HSE06 run on Li2HfBr2I4 (C2/m, No. 12) finished: computed direct gap E_g,dir = 3.220 eV
PBEsol run on ScMg3AlO6 (scandium magnesium aluminum oxide) (R3m, No. 160) finished: computed direct gap E_g,dir = 3.657 eV
RS-DDH run on BClBrI (P2_1/m, No. 11), pressure: 1 GPa finished: computed direct gap E_g,dir = 5.747 eV
HSE06 run on K2CdSnS4 (potassium cadmium tin sulfide) (I-42m, No. 121), under biaxial strain of +0.5% in the (110) plane finished: computed direct gap E_g,dir = 3.191 eV
HSE06 run on CdBe4S2Se3 (Imm2, No. 44), under uniaxial strain of -1.5% in the [010] direction finished: computed direct gap E_g,dir = 3.021 eV
HSE06 run on Ag2SI4 (I4/m, No. 87) finished: computed direct gap E_g,dir = 2.335 eV
HSE06 run on hafnium(IV) oxide (P4_2/nmc, No. 137), pressure: 7.5 GPa finished: computed direct gap E_g,dir = 6.488 eV; vs expt.: HfO2 (monoclinic, P21/c) at ambient pressure: smallest direct gap = 5.61 eV (powder, 300 K, diffuse reflectance)
HSE06 run on bismuth orthoniobate (Pbcn, No. 60), lattice fixed to that of BiVO4 finished: computed direct gap E_g,dir = 3.544 eV; vs expt.: unstrained BiNbO4 (P-1): band gap = 3.36 eV (powder, diffuse reflectance)
HISS run on Pb3GeSe4 (P4/mmm, No. 123) finished: computed direct gap E_g,dir = 0.636 eV, hole eff. mass (directional harmonic avg.) = 0.110 m_0
RS-DDH run on yttrium orthoscandate (P2_1/m, No. 11), lattice fixed to that of LaScO3 finished: computed direct gap E_g,dir = 5.802 eV
HSEsol+SOC run on Ga4NAs2Sb (I-4) finished: computed direct gap E_g,dir = 0.267 eV
DD-r²SCANH run on Ga3GeCN3 (Pm, No. 6) finished: computed direct gap E_g,dir = 3.631 eV